First-principles data

Formula  Space group  Case  Functional  Result  measured
Sr3SiO  Pnma  -  r2SCAN  a 7.153 angstrom; b 10.11 angstrom; unit-cell edge length c 7.131 angstrom; crystal density 3.954 g/cm3; nearest-neighbor distance averaged over all atoms 2.688 angstrom; shortest Si–neighbor distance in the first coordination shell 3.189 angstrom  a = 7.12, b = 10.07, c = 7.12 Å (powder X-ray diffraction, on the paper's own axes)
Cu8Ga  I4/mmm  +1% uniaxial strain along [001]  r2SCAN  a 7.597 angstrom; unit-cell edge length c 3.684 angstrom; crystal density 9.030 g/cm3; nearest-neighbor distance averaged over all atoms 2.516 angstrom; shortest Cu–neighbor distance in the first coordination shell 2.504 angstrom; longest Cu bond length in the first coordination shell 2.580 angstrom  -
Bi<sub>2</sub>NiO<sub>6</sub>  Pnnm  -  r2SCAN  a 5.311 angstrom; b 5.553 angstrom; unit-cell edge length c 8.488 angstrom; crystal density 7.598 g/cm3; nearest-neighbor distance averaged over all atoms 1.948 angstrom  -
ordered Zr<sub>0.5</sub>Ti<sub>0.5</sub>N  P3m1  -  r2SCAN  a 3.131 angstrom; unit-cell edge length c 15.28 angstrom; crystal density 6.415 g/cm3; nearest-neighbor distance averaged over all atoms 2.195 angstrom  -
HgCu<sub>2</sub>SiS<sub>4</sub>  I-42m  at 2 GPa  HSE06  a 5.432 angstrom; unit-cell edge length c 10.31 angstrom; crystal density 5.281 g/cm3; nearest-neighbor distance averaged over all atoms 2.226 angstrom; shortest Hg–neighbor distance in the first coordination shell 2.547 angstrom; longest Hg bond length in the first coordination shell 2.547 angstrom  HgCu2SiS4 (wurtz-stannite, Pmn21) at ambient pressure: density = 5.218 g/cm³ (300 K, X-ray)
AgCu<sub>7</sub>  P-6m2  -  r2SCAN  a 5.195 angstrom; unit-cell edge length c 4.205 angstrom; crystal density 9.340 g/cm3; nearest-neighbor distance averaged over all atoms 2.547 angstrom; shortest Cu–neighbor distance in the first coordination shell 2.499 angstrom; longest Cu bond length in the first coordination shell 2.696 angstrom  -
C7H4Cl2O  P21  -3% biaxial strain in the (001) plane  HSE06+D3  a 3.785 angstrom; b 14.45 angstrom; unit-cell edge length c 6.459 angstrom; crystal density 1.646 g/cm3; nearest-neighbor distance averaged over all atoms 1.250 angstrom; shortest H–neighbor distance in the first coordination shell 1.081 angstrom  C7H4Cl2O (P21): a = 3.809, b = 14.889, c = 6.201 Å (single crystal, 120 K, single-crystal X-ray diffraction, on the paper's own axes)
Ge2Si3  Imma  -2% biaxial strain in the (010) plane  r2SCAN  a 3.830 angstrom; b 3.949 angstrom; unit-cell edge length c 27.01 angstrom; crystal density 3.732 g/cm3; nearest-neighbor distance averaged over all atoms 2.352 angstrom; shortest Si–neighbor distance in the first coordination shell 2.328 angstrom  -